LiZnGe (space group P63mc) | r2SCAN meta-GGA | compression modulus 58 GPa
ScCuAs₂ (space group P4/nmm) | DFT (PBEsol) | compression modulus 106 GPa
VNbCN (space group P3m1) | PET-MAD-S 1.6 (machine-learned potential) | compression modulus 267 GPa
RuTaAl$_{2}$ (space group No. 139) | DFT (PBEsol) | compression modulus 183 GPa
B1 LiF | DFT (PBEsol) | compression modulus 75 GPa [lab value: bulk modulus = 67.1 GPa (NaCl structure, 298 K, adiabatic)]
rhombohedral Al$_{4}$C$_{3}$, external pressure of 8 GPa | DFT (PBEsol) | compression modulus 196 GPa [lab value: Al4C3 (R-3m) at ambient pressure: bulk modulus = 233 GPa]
HfAl$_{3}$ (space group No. 69) | PET-OMAD-S (machine-learned potential) | compression modulus 104 GPa
vacancy-ordered double perovskite rubidium hexachloroplatinate | DFT (PBEsol) | compression modulus 14 GPa
c-BN | DFT (PBEsol) | compression modulus 387 GPa [lab value: bulk modulus = 400 GPa (zinc blende, 300 K)]
YCd (space group No. 221) | DFT (PBEsol) | compression modulus 64 GPa
GeSSe (space group No. 156) | DFT-LDA | compression modulus 43 GPa
Ta$_{2}$VN$_{3}$ (space group No. 187) | DFT (PBEsol) | compression modulus 354 GPa
half-Heusler TiRhSb | PET-OMAD-S (machine-learned potential) | compression modulus 135 GPa
TiMo$_{2}$ (space group No. 164) | r2SCAN meta-GGA | compression modulus 208 GPa
Ba (space group Fm-3m) | DFT (PBE) | compression modulus 8 GPa [lab value: Ba (Im-3m): bulk modulus = 9.81 GPa]
cubic KTaO$_{3}$ | PET-OMat-S (machine-learned potential) | compression modulus 185 GPa [lab value: bulk modulus = 235 GPa (cubic perovskite, adiabatic)]
wurtzite CdS (space group No. 186) | DFT (PBEsol) | compression modulus 61 GPa [lab value: bulk modulus = 62 GPa]
AlB2-type ScB$_{2}$, external pressure of 5 GPa | PET-OMAD-S (machine-learned potential) | compression modulus 189 GPa [lab value: ScB2 (P6/mmm): bulk modulus = 196 GPa (powder, high-pressure X-ray diffraction)]
NaTaN$_{2}$ (space group No. 166), (11-20) plane strained biaxially by -0.8% | DFT (PBEsol) | compression modulus 152 GPa
WTaGe$_{2}$Si$_{2}$ (space group No. 123) | MACE-MPA-0 (machine-learned potential) | compression modulus 177 GPa
Li$_{2}$Zn$_{2}$AsP (space group No. 115), 1:1 superlattice | DFT (PBEsol) | compression modulus 65 GPa
HfSiC$_{2}$ (space group No. 115) | DFT (PBEsol) | compression modulus 176 GPa
L12 AuCu3 (space group Pm-3m) | DFT (PBEsol) | compression modulus 170 GPa [lab value: bulk modulus = 152 GPa]
cristobalite-type BAsO$_{4}$ (space group No. 82), external pressure of 9 GPa | DFT (PBEsol) | compression modulus 85 GPa [lab value: BAsO4 (I-4): bulk modulus = 49 GPa (powder, high-pressure X-ray diffraction)]
SnSi$_{3}$O$_{8}$ (space group No. 71) | PET-OMAD-S (machine-learned potential) | compression modulus 252 GPa
GeSi3 (space group P3m1) | DFT (PBEsol) | compression modulus 87 GPa
HfNb$_{3}$C$_{4}$ (space group No. 221) | DFT (PBEsol) | compression modulus 305 GPa
ScInAlN3 (space group P3m1) | DFT (PBEsol) | compression modulus 213 GPa
NaInO$_{2}$ (space group No. 166) | DFT (PBEsol) | compression modulus 99 GPa
SiTiN$_{2}$ (space group No. 166) | DFT (PBEsol) | compression modulus 288 GPa
rock-salt BaTe (space group No. 225), +0.75% axial strain in the [110] direction | DFT (PBEsol) | compression modulus 32 GPa [lab value: unstrained BaTe (Fm-3m): bulk modulus = 35.8 GPa]
SrGaSnH (space group No. 156), +4.5% axial strain in the [0001] direction | DFT (PBEsol) | compression modulus 40 GPa